DFT results

When TlBiTe2 (R-3m) is measured, a = 4.527 Å (X-ray diffraction). r2SCAN0 gives TlBiTe2 in R-3m a cell length a of 4.527 Å and a unit-cell parameter c of 23.926 Å.
Experimentally, Mo3Fe2O8 (P63mc) has an ordered moment of 4.6 μB (for Fe, 4.2 K, neutron powder diffraction). HSE06+D3 gives Mo3Fe2O8 in P63mc (remark: D3 may have made this false) a spin moment of iron of 3.44 μ_B and a spin moment of molybdenum of 0.01 μ_B.
BEEF-vdW gives Pb3BiP3O12 in Cc a formation energy of -1.9 eV atom⁻¹.
vdW-DF2 gives Rh2Si in Pnma a magnetic moment of 0.0 Bohr magnetons per atom.
B3LYP gives Al3SrLiN4 in P-1 (on the r2SCAN structure) a calculated Eg^dir of 4.87 eV.
HSEsol predicts that CoBaF4 in Cmc21 (remark: in its own antiferromagnetic order) has a magnetic moment of 0.0 Bohr magnetons per atom.
r2SCANh predicts that LiZnP in F-43m has a formation energy of -0.7 eV atom⁻¹.
PBEsol gives CsCl-type CoTi a spin moment of titanium of 0.00 μ_B and a spin moment of cobalt of 0.76 μ_B.